| Compound | Symmetry | Case | experiment | Theory | Remark | Calculated band gap E$_{g}$ [eV] |
|---|---|---|---|---|---|---|
| Ga$_{3}$P$_{2}$As | P3m1 | - | - | GLLB-SC | - | 2.1 |
| Pb4SnSe5 | I4/mmm | +3% biaxial strain in the (001) plane | - | PBE | doubtful: the gap is so narrow that the bands may be crossed or inverted | 0.0 |
| SnSO4 | Pnma | at 9 GPa | - | HSE06@PBE | - | 4.7 |
| Sb$_{2}$Te$_{3}$ | Pnma | +1.2% uniaxial strain along [001] | unstrained Sb2Te3 (rhombohedral, R-3m): band gap 0.3 eV | HSE06@PBE | doubtful: the k-points may have missed a band edge, or a crossing of bands | 0.7 |
| scheelite-type ZrGeO$_{4}$ | - | +2.25% uniaxial strain along [001] | - | BLYP | - | 4.0 |
| Fe2SbTe | P-6m2 | - | - | HSE06 | - | 0.0 |
| ordered PbHgSe$_{1.5}$Te$_{0.5}$ | Pm | - | - | HSEsol | - | 1.1 |
| LiBS$_{2}$ | R3m | at 8 GPa | - | mBJ | - | 1.4 |
| sodium niobium selenide (NaNbSe$_{2}$) | P6$_{3}$/mmc | - | - | HSE06 | - | 1.0 |
| tantalum titanium nitride (TaTi$_{3}$N$_{4}$) | P$\bar{3}$m1 | - | - | WC | - | 0.0 |
| Sr2MgReO6 | Fm-3m | at 20 GPa | - | WC | - | 0.0 |
| ThGa intermetallic | Pnma | +0.75% uniaxial strain along [001] | - | r2SCAN | - | 0.0 |
| zinc-blende AlP | - | - | band gap 2.42 eV (298 K) | HSE06 | - | 2.3 |
| potassium silver gallium chloride (K$_{2}$AgGaCl$_{6}$) | Fm$\bar{3}$m | -1.5% biaxial strain in the (111) plane, other dimensions held | - | HSE06@PBE | - | 2.0 |
| SnSSe | - | 2D sheet | - | PBE | - | 1.0 |
| tantalum vanadium oxide (TaVO$_{5}$) | I4mm | - | - | LDA+U | - | 0.2 |
| AlB$_{7}$N$_{8}$ | Cmm2 | -2% uniaxial strain along [001] | - | r²SCAN+rVV10 | - | 4.5 |
| titanium nickel silicide (TiNiSi$_{2}$) | P4/mmm | +1.5% biaxial strain in the (010) plane | - | PBE | - | 0.0 |
| gamma′-Fe$_{2}$Ni$_{2}$N | - | - | - | HSE06 | - | 0.0 |
| Ta3VC4 | Pm-3m | on the lattice of Hf3VC4 | - | rev-vdW-DF2 | - | 0.0 |
| ordered Ba$_{0.5}$Ca$_{0.5}$HfO$_{3}$ | P4/mmm | on the lattice of BaSrHf2O6 | - | PBE | - | 3.7 |
| SiCO$_{4}$ | P2$_{1}$ | - | - | PBE | - | 6.6 |
| HfWO5 | Pmn21 | - | - | HSE06@PBE | - | 2.6 |
| ScPb2NbO6 | Amm2 | -1% biaxial strain in the (001) plane | unstrained ScPb2NbO6 (alloy, Pm-3m): band gap 3.2 eV (optical absorption edge) | PBEsol | - | 2.6 |